Computed values

According to MEAM (force field), PdCu5 (C2/m) (+1.6% biaxial strain in the (010) plane, other dimensions held) has an E_strained − E_unstrained of 6.158 meV per atom and an average in-plane stress (tensile positive) of 4.889 GPa.
According to r2SCAN, SrGa2 (P6/mmm) (+0.8% uniaxial strain along [1-100]) has an average volume per atom of 26.0 Å3/atom.
According to r2SCAN, a sheet of MoO3 (+1% uniaxial strain in its plane, at right angles to a shortest lattice vector) has an ionization energy of 8.99 eV.
According to optB88-vdW, GaSbSe3 (R3m) (at 8 GPa) has an average volume per atom of 21.8 Å3/atom.
According to PBEsol, α-Ti (P63/mmc) has an average volume per atom of 16.8 Å3/atom. Experimentally, it has a volume of 17.66 Å³/atom (diffraction).
At the PBE level, LaYTa₂O₈ (#3) shows an electron effective mass of 1.80 mₑ.
At the LAK level, HfTaN (#6) (Pm ordering, 42% unlike pairs) shows a near-Fermi-level density of states (DOS, window half-width ≈ 0.4 eV) of 0.292 states/eV per atom.
According to PBEsol, Cd2ZnSe3 (P3m1) (+0.75% biaxial strain in the (11-20) plane) has a strain along the (112̄0) plane normal of -0.787 %.
At the LDA level, In₃AlO₆ (#146) ((0001)-plane biaxial strain: +1.6%, cell clamped out of plane) (remark: doubtful) shows a hole eff. mass (directional harmonic avg.) of 1.814 mₑ.
At the PBE level, TiSiC2 (Cm) shows a unit-cell edge length a of 36.86 Å, a b-axis lattice constant of 3.209 Å, a unit-cell edge length c of 5.607 Å, a density of 3.507 g/cc, an average nearest-neighbor distance ⟨dNN⟩ of 1.931 Å and a lattice angle β of the conventional cell of 92.61 °.
At the PBE level, Ge₃SiO₈ (#3) (under biaxial strain of +1% in the (001) plane) shows an E_strained − E_unstrained of 2.184 meV per atom and an average in-plane stress (tensile positive) of 4.146 GPa.
At the PBE level, InAl₅Sb₆ (#157) (remark: doubtful) shows a direction-averaged optical dielectric constant of 12.55 and a direction-averaged n(0) of 3.542.